r²SCAN+rVV10 predicts that the CsLaCd2Te2S2 (01-12) surface (space group No. 166) has a surface energy per unit area of 0.37 J/m².

Boltzmann equation in the hybrid HSE06 gives CuPtO2 (space group No. 53) (temperature: 300) (remark: without scattering by spins) a Tr(κph)/3 at room temperature at the HSE06 level of 66.4 W/m·K, a κL along the lowest-κ direction at room temperature (HSE06, BTE) of 56.39 W/m·K and a κph anisotropy ratio (max/min, 300 K, HSE06-BTE) of 1.27.

DFT-r2SCAN predicts that the BaTaN2 (001) surface (space group No. 129) has a surface energy per unit area of 0.20 J/m².

DFT-r2SCAN predicts that the (100) surface of Ba4CaSb3O12 (space group Im-3m) has a surface energy per unit area of 0.74 J/m².

a Pourbaix diagram (r²SCAN+rVV10, with tabulated energies of ions and oxides) gives Ho3AsSeS (space group Imm2) (pH: 7) an aqueous decomposition free energy ΔG_pbx at 1.23 V and pH 7 of 5.45 eV/atom, a mole fraction of constituent elements other than O and H leached or evolved as gas at 1.23 V, pH 7 of 67 % and a volume ratio of oxygen-containing solid products to the parent phase at pH 7 and 1.23 V of 0.5.

Meep, on r²SCAN with the gap of HSE06 gives CaGe3Si4 (space group No. 164) an extinction ratio of the wire grid at 365 nm of 48.7 dB and a wire-grid transmission for the passed polarisation at 365 nm of 53 %.

DFT-r2SCAN predicts that GdLu3O6 (space group No. 146) has a density of 9.24 g/cc, an energy above the convex hull of competing phases of 46 meV per atom and an E_coh per atom of 7.18 eV/atom.

DFT-r2SCAN gives Sc3Zn2AlB12 (space group No. 191) a density of 4.15 g/cc, an energy above the convex hull of competing phases of 169 meV per atom, an E_coh per atom of 5.50 eV/atom and an electronic DOS g(EF) of 0.17 per eV per atom.

DFT-r2SCAN gives Al4Si3N8 (space group No. 156) a B0 of 188 GPa.

r²SCAN+rVV10 predicts that AgAlSe2 (space group P212121) has a B0 of 53 GPa.

AMSET without the carriers' screening of phonons (r²SCAN's bands fitted to HSE06's, with spin-orbit coupling) predicts that ordered HgAs0.75P1.25 (space group No. 1) has a fraction of hole scattering due to polar phonons in the pure crystal at 600 K of 96 %, a (S²σ)_max for hole doping along the highest-PF axis (AMSET, T = 600 K) of 15.9 μW/(cm K²), an AMSET-predicted p-type electrical conductivity at a carrier density of 10¹⁹ cm⁻³ and T = 600 K of 73 S/cm and a hole drift mobility μ computed using AMSET at a carrier density of 10¹⁹ cm⁻³ and 600 K of 46 cm² V⁻¹ s⁻¹.

AMSET without the carriers' screening of phonons (r²SCAN's bands fitted to HSE06's, with spin-orbit coupling) gives B2CS (space group No. 122) a μp at 600 K from AMSET of 216 cm² V⁻¹ s⁻¹, a (S²σ)_max for hole doping (AMSET, T = 600 K) of 28.2 μW/(cm K²), a p-type Seebeck coefficient S (10¹⁹ cm⁻³, 600 K, AMSET) of 357 μV K⁻¹, a ZT_max (p-type, T = 600 K, κph assumed) of 1.04, an AMSET-calculated p-type mobility at 600 K along the axis with the second-highest mobility of 208 cm² V⁻¹ s⁻¹ and a Fröhlich scattering rate for holes in the pristine material at 600 K of 11.5 per ps.

DFT-r2SCAN predicts that MgTiRuS4 (space group No. 74) has a magnetic moment of 0.01 μ_B/atom.

DFT-r2SCAN gives HfTiO4 (space group P212121) a shear elastic modulus of 79 GPa and a tensile modulus of 209 GPa.

AMSET (on r²SCAN's bands) gives Bi12O17(CO3) (space group No. 146) (wavelength: 248, thickness: 2000, diameter: 50, bias: 3, gap: HSE06, bands: semilocal) an electron mobility in the photodiode of 9.8 cm² V⁻¹ s⁻¹ and a mobility μp of holes in the photodiode material of 1.0 cm² V⁻¹ s⁻¹.

G0W0 with spin-orbit coupling gives Mg2InSbTe2 (space group No. 160) a computed electronic band gap of 1.33 eV.